Simulation summary

Crystal & Symmetry & System & measured & Method & Theoretical band gap [eV] \\
\hline
B11 TiAg & - & +3% equibiaxial strain in (001), other strain components zero & - & revPBE & 0.0 \\
rhombohedral NaN$_{3}$ & - & - & - & HSE06@PBE & 5.3 \\
ScAlN$_{2}$ & R-3m, no. 166 & biaxial ε$_{∥}$ = -0.8%, (0001) plane & - & HSE06 & 1.9 \\
Ca3PCl3 & Pm-3m & -3% biaxial strain in the (001) plane & - & HSE06@PBE & 2.7 \\
wurtzite AlN & P63mc & -2.25% uniaxial strain along [11-20] & unstrained AlN (hexagonal, P63mc): band gap = 6.28 eV (0 K) & PBE & 4.3 \\
rocksalt RbBr & Fm-3m, no. 225 & - & band gap = 7.7 eV (single crystal) & HSE06@PBE & 5.5 \\
ScInN$_{2}$ & P4/mmm, no. 123 & (1+1) SL & - & HSE03 & 1.5 \\
alpha-Hf & - & - & band gap = 0 eV (hcp, a metal, no gap) & PW91 & 0.0 \\
rocksalt ZrN & - & - & band gap = 0 eV (a metal, no gap) & LDA & 0.0 \\
cristobalite-type BAsO$_{4}$ & I-4, no. 82 & biaxial ε$_{∥}$ = +1.5%, (001) plane & - & HSE06 & 6.7 \\
hexagonal Li$_{3}$Sb & P6$_{3}$/mmc, no. 194 & - & band gap = 1.0 eV (hexagonal, n-type) & HSE06 & 1.1 \\
zinc-blende InP & F-43m & -1.5% uniaxial strain along [001] & unstrained InP (cubic (-43m), F-43m): band gap = 1.35 eV & HSE06 & 1.4 \\